- 1T'-TaTe2 (C2/m), Se substituting for Te (site 3 of 3), 1 in 18: r²SCAN+D3(BJ) lattice constant a 14.74 Å, lattice constant b 3.644 Å, lattice constant c 9.452 Å, mean distance from the doped site to its 3 nearest neighbours 2.591 Å, change in volume per atom -0.960 %
- cadmium tin selenide (CdSn3Se4) (P4/mmm): r²SCAN lattice constant a 4.215 Å, lattice constant c 11.82 Å, density 6.203 g/cm³, mean distance to the nearest neighbour 2.886 Å, shortest distance between two atoms 2.829 Å
- Ti5IrGa2 (I4/mmm): r²SCAN lattice constant a 4.539 Å, lattice constant c 12.02 Å, density 7.660 g/cm³, mean distance to the nearest neighbour 2.703 Å, shortest distance between two atoms 2.699 Å
- Cu3In7 intermetallic (Im-3m): r²SCAN lattice constant a 9.426 Å
- hafnium tantalum titanium oxide (Hf2TaTiO8) (C222): r²SCAN lattice constant a 5.594 Å, lattice constant b 10.19 Å, lattice constant c 5.589 Å, density 7.440 g/cm³, mean distance to the nearest neighbour 2.005 Å, mean distance from Hf to its 6 nearest neighbours 2.065 Å
- stannite Cu2CdSnS4, substitutional strontium on the cadmium site, 1-in-4 replacement: PBEsol lattice constant a 5.624 Å, lattice constant c 10.71 Å, mean distance from the doped site to its 4 nearest neighbours 2.768 Å, change in volume per atom 2.259 %
- Cr2TiW2N5 (P3m1), B substituting for N (site 1 of 5), 1 in 20: PBEsol (remark: doubtful) lattice constant a 2.802 Å, lattice constant c 13.51 Å, mean distance from the doped site to its 6 nearest neighbours 2.142 Å, change in volume per atom 0.621 %
- B6P5As (Cm), S substituting for P (site 2 of 5), 1 in 10: r²SCAN lattice constant a 16.73 Å, lattice constant b 3.242 Å, lattice constant c 5.618 Å, mean distance from the doped site to its 4 nearest neighbours 2.011 Å, change in volume per atom -0.086 %
- K2Cu3Ge5O14 (P-1), substitutional indium on the germanium site (site 3 of 3), 1-in-5 replacement: r²SCAN lattice constant a 6.237 Å, lattice constant b 7.277 Å, lattice constant c 7.915 Å, mean distance from the doped site to its 4 nearest neighbours 2.027 Å, change in volume per atom 2.193 %
- tantalum tungsten molybdenum silicide (TaW2Mo2Si10) (I4/mmm), substitutional antimony on the silicon site (next to 1 Mo, 5 Si and 4 W), 5% Sb substitution: r²SCAN lattice constant a 3.244 Å, lattice constant c 39.71 Å, mean distance from the doped site to its 10 nearest neighbours 2.715 Å, change in volume per atom 2.449 %
- zircon GdVO4, substitutional arsenic on the oxygen site, 1-in-24 replacement: PBEsol lattice constant a 7.274 Å, lattice constant c 6.345 Å, mean distance from the doped site to its nearest neighbour 2.202 Å, change in volume per atom 3.269 %
- HgZn2SSe2 (I-4m2): r²SCAN lattice constant a 4.035 Å, lattice constant c 17.46 Å
- IrCo4Ag3 intermetallic (P3m1): r²SCAN lattice constant a 2.700 Å, lattice constant c 17.43 Å, density 11.35 g/cm³, mean distance to the nearest neighbour 2.539 Å, shortest distance between two atoms 2.388 Å
- indium aluminum antimonide (InAl6Sb7) (R3m): r²SCAN lattice constant a 4.406 Å, lattice constant c 75.54 Å
- HfTaS2Se2 (P3m1), substitutional tellurium on the sulfur site (next to 3 Hf), 1-in-8 replacement: r²SCAN+D3(BJ) lattice constant a 3.579 Å, lattice constant c 12.36 Å, mean distance from the doped site to its 3 nearest neighbours 2.840 Å, change in volume per atom 3.149 %
- HfGe3O8 (C2/m), substitutional silicon on the germanium site (site 2 of 2), 1-in-9 replacement: r²SCAN lattice constant a 8.907 Å, lattice constant b 5.947 Å, lattice constant c 4.508 Å, mean distance from the doped site to its 6 nearest neighbours 1.815 Å, change in volume per atom -1.461 %
- tetradymite-type Sb2SeTe2 (R-3m), substitutional tungsten on the antimony site, 1-in-14 replacement: r²SCAN+rVV10 lattice constant a 4.199 Å, lattice constant c 30.23 Å, mean distance from the doped site to its 6 nearest neighbours 2.715 Å, change in volume per atom -1.313 %
- In5AlP2As4 (P3m1), C substituting for P (next to 3 Al and 1 In), 1 in 8: r²SCAN lattice constant a 4.167 Å, lattice constant c 20.81 Å, mean distance from the doped site to its 4 nearest neighbours 2.152 Å, change in volume per atom -1.929 %
- AuAsO4 (I-4): r²SCAN lattice constant a 6.035 Å, lattice constant c 4.471 Å
- MgLaZnIn2 (I-4m2): r²SCAN lattice constant a 4.531 Å, lattice constant c 12.06 Å
- Ta2NbW3 intermetallic (C2/m), substitutional hafnium on the tantalum site (site 2 of 3), 1-in-12 replacement: r²SCAN lattice constant a 4.569 Å, lattice constant b 13.71 Å, lattice constant c 6.461 Å, mean distance from the doped site to its 8 nearest neighbours 2.831 Å, change in volume per atom 0.468 %
- tetragonal PbTiO3 (P4mm), substitutional germanium on the oxygen site (1-fold site), 1-in-18 replacement: HSE06 lattice constant a 3.805 Å, lattice constant c 5.057 Å, mean distance from the doped site to its nearest neighbour 2.437 Å, change in volume per atom 7.878 %
- Hf3In4 intermetallic (P4/mbm): r²SCAN lattice constant a 10.21 Å, lattice constant c 3.118 Å, density 10.16 g/cm³, mean distance to the nearest neighbour 3.050 Å, shortest distance between two atoms 3.040 Å
- Nb3Ir intermetallic (Pm-3n), substitutional manganese on the niobium site, 1-in-24 replacement: PBEsol lattice constant a 5.094 Å, mean distance from the doped site to its 14 nearest neighbours 2.932 Å, change in volume per atom -1.090 %
- monoclinic wolframite ScNbO4, substitutional silver on the niobium site, 1-in-4 replacement: HSE06 lattice constant a 4.788 Å, lattice constant b 5.641 Å, lattice constant c 5.118 Å, mean distance from the doped site to its 6 nearest neighbours 1.987 Å, change in volume per atom -0.393 %
- MnGa6 intermetallic (Cmcm), substitutional cadmium on the gallium site (site 2 of 3), 1-in-24 replacement: r²SCAN lattice constant a 7.524 Å, lattice constant b 6.518 Å, lattice constant c 8.937 Å, mean distance from the doped site to its 11 nearest neighbours 2.834 Å, change in volume per atom 1.504 %
- LaPo (Fm-3m): r²SCAN lattice constant a 6.646 Å, density 7.870 g/cm³, mean distance to the nearest neighbour 3.323 Å, mean distance from Po to its 6 nearest neighbours 3.323 Å
- barium lanthanum ruthenium oxide (Ba2LaRuO6) (P-1), substitutional fluorine on the oxygen site (site 3 of 3), 1-in-24 replacement: r²SCAN (remark: not the ground state) lattice constant a 6.033 Å, lattice constant b 6.022 Å, lattice constant c 6.088 Å, mean distance from the doped site to its nearest neighbour 2.135 Å, change in volume per atom 0.368 %
- calcium rhodium nickel silicide (CaRhNiSi2) (I-4m2): r²SCAN lattice constant a 3.984 Å, lattice constant c 9.978 Å, density 5.407 g/cm³, mean distance to the nearest neighbour 2.496 Å, shortest distance between two atoms 2.349 Å
- CsB2TaO6 (Pmn2_1): HSE06 lattice constant a 7.590 Å, lattice constant b 3.926 Å, lattice constant c 9.835 Å; vs expt.: a = 7.548, b = 3.906, c = 9.771 Å (diffraction, on the paper's own axes)
- NiTa2O6 (P42/mnm), Ag substituting for Ta, 25% Ag: r²SCAN lattice constant a 4.688 Å, lattice constant c 9.055 Å, mean distance from the doped site to its 6 nearest neighbours 2.174 Å, change in volume per atom -2.068 %
- TaNi intermetallic (P6_3/mmc), substitutional palladium on the nickel site, 1-in-18 replacement: r²SCAN lattice constant a 4.956 Å, lattice constant c 8.005 Å, mean distance from the doped site to its 12 nearest neighbours 2.725 Å, change in volume per atom 0.975 %